We ran r2SCANh, of the electrons alone, at long wavelengths on Pr2SiO4CN2 [P-1, triclinic] and found that its birefringence is 0.254 and its refractive index is 1.903.

When LuAgTe2 [P3m1] is calculated with r2SCANh, of the electrons alone, at long wavelengths, the birefringence is 0.066 and the refractive index is 2.814.

When Al5Sc3O12 [Ia-3d, cubic] is calculated with r2SCAN0, of the electrons alone, at long wavelengths, the birefringence is 0.000 and the refractive index is 1.834.

We ran r2SCAN, of the electrons alone, at long wavelengths on BiGa2S4 [P4/nnc] and found that its birefringence is 0.035 and its refractive index is 2.518.

When Ti2In2O7 [Fd-3m, cubic] is calculated with r2SCANh, of the electrons alone, at long wavelengths, the birefringence is 0.000 and the refractive index is 2.360.

We ran r2SCAN0, of the electrons alone, at long wavelengths on Ag2TeF6 [P42/mnm] and found that its birefringence is 0.031 and its refractive index is 1.630.

When Ti4Li2O9 [C2/m, monoclinic] is calculated with HSE06, of the electrons alone, at long wavelengths, the birefringence is 0.275 and the refractive index is 1.938.

When TaBaF7 [Pa-3, cubic] is calculated with r2SCAN0, of the electrons alone, at long wavelengths, the birefringence is 0.000 and the refractive index is 1.540.

We ran r2SCANh, of the electrons alone, at long wavelengths on bismuth metasilicate [Cmc2_1, orthorhombic] and found that its birefringence is 0.132 and its refractive index is 2.089.

When NbTl3O4 [Imm2, orthorhombic] is calculated with r2SCANh, of the electrons alone, at long wavelengths, the birefringence is 0.033 and the refractive index is 2.139.

We ran HSEsol, of the electrons alone, at long wavelengths on GaLiSi2Se6 [Cc, monoclinic] and found that its birefringence is 0.121 and its refractive index is 2.317.

When double perovskite MoNiBa2O6 [Fm-3m, cubic] is calculated with HSE06, on the structure from r2SCAN+U, of the electrons alone, at long wavelengths, the birefringence is 0.000 and the refractive index is 2.207.

When spinel iron orthogermanate is calculated with PBEsol+U, on the structure from r2SCAN+U, of the electrons alone, at long wavelengths, the birefringence is 0.001 and the refractive index is 2.203.

When InCuGeSe4 [I-4, tetragonal] is calculated with r2SCAN, of the electrons alone, at long wavelengths, the birefringence is 0.051 and the refractive index is 2.912.

When magnesium tantalate [Pnma, orthorhombic] is calculated with HSE06, of the electrons alone, at long wavelengths, the birefringence is 0.161 and the refractive index is 2.064. When MgTa2O6 (P42/mnm) is measured, the refractive index is 2.07 (in the basal plane, direct focusing in a polarizing microscope).

When pyrochlore yttrium hafnate is calculated with r2SCAN0, of the electrons alone, at long wavelengths, the birefringence is 0.000 and the refractive index is 1.949.

We ran r2SCANh, of the electrons alone, at long wavelengths on ordered Ba0.2Sr0.8O [C2/m, monoclinic] and found that its birefringence is 0.003 and its refractive index is 1.863.

We ran r2SCAN0, of the electrons alone, at long wavelengths on Hf2Ba3O7 [I4/mmm, tetragonal] and found that its birefringence is 0.009 and its refractive index is 1.946.

When β-Ga2Se3 [Cc] is calculated with r2SCANh, of the electrons alone, at long wavelengths, the birefringence is 0.064 and the refractive index is 2.561. In the lab, Ga2Se3 (F-43m) shows a refractive index of 2.7 (Wemple-DiDomenico fit to the index from reflectance below the gap).

We ran r2SCAN0, of the electrons alone, at long wavelengths on Ba3Sc4O9 [R-3m] and found that its birefringence is 0.043 and its refractive index is 1.966.

When Mo2Ca5N7 [P-1, triclinic] is calculated with r2SCAN, of the electrons alone, at long wavelengths, the birefringence is 0.159 and the refractive index is 2.347.

We ran r2SCAN, of the electrons alone, at long wavelengths on SrZnB2O5 [C2] and found that its birefringence is 0.115 and its refractive index is 1.697.

When MgInCrS4 [Imma] is calculated with PBEsol+U, on the structure from r2SCAN, of the electrons alone, at long wavelengths, the birefringence is 0.148 and the refractive index is 2.686.

When SnMgBi2O6 [R3, rhombohedral] is calculated with r2SCANh, of the electrons alone, at long wavelengths, the birefringence is 0.047 and the refractive index is 2.198.

We ran r2SCAN, of the electrons alone, at long wavelengths on BeAg2SiS4 [I-4, tetragonal] and found that its birefringence is 0.106 and its refractive index is 2.429.

When Ga3LaBaO7 [Cmm2, orthorhombic] is calculated with r2SCAN, of the electrons alone, at long wavelengths, the birefringence is 0.032 and the refractive index is 1.861.

We ran HSE06, of the electrons alone, at long wavelengths on Ruddlesden-Popper Ba2PbO4 [I4/mmm] and found that its birefringence is 0.043 and its refractive index is 2.069.

We ran HSE06, on the structure from r2SCAN+U, of the electrons alone, at long wavelengths on MoLuO4 [C2/c, monoclinic] and found that its birefringence is 0.173 and its refractive index is 2.189.

We ran HSE06, of the electrons alone, at long wavelengths on ferroelectric LN and found that its birefringence is 0.065 and its refractive index is 2.126. When it is measured, the size of the birefringence is 0.086 (single crystal, at 633 nm) and the refractive index is 2.21 (at 1550 nm).

When PbNa4Si2Se6 [C2, monoclinic] is calculated with r2SCAN, of the electrons alone, at long wavelengths, the birefringence is 0.227 and the refractive index is 2.354.

When TiCrSbO6 [P-42_1m, tetragonal] is calculated with HSE06, on the structure from r2SCAN+U, of the electrons alone, at long wavelengths, the birefringence is 0.155 and the refractive index is 2.204.

We ran HSE06, of the electrons alone, at long wavelengths on magnesium hafnate [R3c, rhombohedral] and found that its birefringence is 0.021 and its refractive index is 1.915.